DFT results

CaTiO2Te (space group P3m1), (11-20) surface, 7.3 Å film; DFT (r2SCAN); ionization energy: 4.3 eV
ScHgGaO4 (space group R3m), (11-20) surface plane, 6.7 Å film; DFT-LDA; ionization energy: 6.6 eV
rock-salt PbTe (space group Fm-3m), (001) surface plane, 19.3 Å film; HSE06@PBE; ionization energy: 4.8 eV; vs experiment: PbTe (Fm-3m): ionisation energy 4.9 eV (photoemission threshold)
GeSiO4 (space group Cmmm), (010) surface plane, 15.3 Å film; DFT (PBEsol); ionization energy: 7.7 eV
Bi2ScSbSe2Te4, 2D sheet; hybrid DFT (HSE06) (remark: doubtful); ionization energy: 5.8 eV
Y3AlN4 (space group R-3m), (11-20) surface plane, 6.7 Å film; HSEsol; ionization energy: 3.5 eV
4H-SiC, (10-10) surface plane, 10.7 Å film, hydrogen-capped; HSE06@PBE; ionization energy: 5.6 eV
SiO2 (space group I-4), (110) surface plane, 6.3 Å film; HSE06@PBE; ionization energy: 9.6 eV; vs experiment: SiO2 (amorphous): ionisation energy 9.4 eV
GaP, (110) surface plane, 9.6 Å film; DFT (r2SCAN); ionization energy: 5.6 eV; vs experiment: ionisation energy 6.01 eV ((110) face)
h-MgO (space group P63/mmc), (10-10) surface, 18.1 Å film; RPBE; ionization energy: 5.0 eV; vs experiment: MgO (Fm-3m): ionisation energy 9.1 eV (UPS)
InP, slab cut parallel to the (110) plane, about 8 Å thick, with Sb for the outermost P; hybrid DFT (HSE06); ionization energy: 4.7 eV
zinc-blende SnC (space group F-43m), (110) surface plane, 7.1 Å film, hydrogen-capped; HSE06@PBE; ionization energy: 5.0 eV
Cu2S, slab cut parallel to the (001) plane, about 8 Å thick, with Au for the outermost Cu; DFT (r2SCAN); ionization energy: 4.7 eV
TiO2(B) (space group C2/m), (001) surface plane, 6.3 Å film; DFT (PBEsol); ionization energy: 6.9 eV; vs experiment: TiO2 (P42/mnm): ionisation energy 7.36 eV (single crystal, (001) face, photoelectron spectroscopy)
ZrSSe (space group P3m1), sheet, 2 layers; DFT-LDA (remark: doubtful); ionization energy: 5.8 eV
tetragonal SiS2, (110) surface plane, 9.7 Å film; DFT-LDA; ionization energy: 6.9 eV
PbFI, sheet, under +1.5% of biaxial strain in its plane; hybrid DFT (HSE06); ionization energy: 7.3 eV
HgZnTe2 (space group R3m), (11-20) surface, 8.9 Å film; DFT (PBEsol); ionization energy: 5.1 eV
MgCdTe2 (space group I-42d), (110) surface, 6.9 Å film; HSE06@PBE; ionization energy: 5.9 eV
Li2PdH4 (space group I4/mmm), (101) surface plane, 11.0 Å film; SCAN; ionization energy: 5.7 eV
HfPt3Se4Te4 (space group P3m1), 2D sheet, 1 layer; DFT (r2SCAN) (remark: doubtful); ionization energy: 5.6 eV
SnGeSi4 (space group P3m1), (11-20) surface plane, 8.1 Å film, hydrogen-capped; DFT-LDA; ionization energy: 4.8 eV
AlN, (10-10) surface plane, 5.4 Å film; HSE06@PBE; ionization energy: 6.6 eV; vs experiment: AlN (P63mc): ionisation energy 9.5 eV (air-exposed epitaxial film, unchanged after sputter and anneal, synchrotron ARUPS)
orthorhombic-II ZrO2, (001) surface plane, 12.9 Å film; DFT (r2SCAN); ionization energy: 8.0 eV
MoSeTe (space group R3m), 2D sheet, 3 layers; PBE+D3(BJ) (remark: doubtful); ionization energy: 5.3 eV
AgAlO2 (space group Pna21), (010) surface, 10.3 Å film; LAK; ionization energy: 6.1 eV
In2GaSb3 (space group Imm2), (010) surface plane, 6.8 Å film; DFT (r2SCAN); ionization energy: 4.7 eV
Al2CTe (space group R3m), (11-20) surface, 9.1 Å film; DFT (PBEsol); ionization energy: 4.5 eV
GaSb, (110) surface plane, 8.8 Å film; DFT (PBE); ionization energy: 4.5 eV; vs experiment: ionisation energy 4.76 eV (single crystal, (110) face, photoelectric threshold)
PbSe (space group Cmcm), 2D sheet, 3 layers; HSE06@PBE; ionization energy: 4.8 eV
Ga3P3H2 (space group R3m), 2D sheet, 2 layers; PBE+D3(BJ) (remark: doubtful); ionization energy: 2.7 eV
SnGe2STe2 (space group Cm), (010) surface plane, 4.2 Å film; WC; ionization energy: 4.8 eV